crystal; symmetry; system; functional; remark; result; lab value
AlBSb2; R3m; (11-20) surface, 6.0 Å film; PBEsol; -; work function Φ 4.14 eV; -
InGa2AsP2; Cc, No. 9; -; WC; doubtful: it includes the strain energy of another functional's geometry; E_f -0.30 eV atom⁻¹; -
Si2CGe; Pmn21; (100) surface, 5.0 Å film; PBE; doubtful: it includes the strain energy of another functional's geometry; specific surface energy 1.23 J/m2; -
rock-salt strontium telluride; Fm-3m, No. 225; (110)-oriented surface, t_film = 14.0 Å; PBE; doubtful: it includes the strain energy of another functional's geometry; specific surface energy 0.56 J/m2; -
MoCrB2; I41md; -; SevenNet-0 (machine-learned potential); without LO-TO splitting; ω_max(Γ) 646 cm-1; -
rock-salt lithium bromide; Fm-3m, No. 225; (001)-oriented surface, t_film = 16.5 Å; PBEsol; -; calculated band-gap energy 4.90 eV; bulk LiBr (Fm-3m): band gap = 7.6 eV
WSSe; R3m, No. 160; -; RPBE; -; conduction-band effective mass 0.53 m0; -
Ge2SSe; P21/m, No. 11; -; rev-vdW-DF2; -; volume 22.3 Å³ per atom; -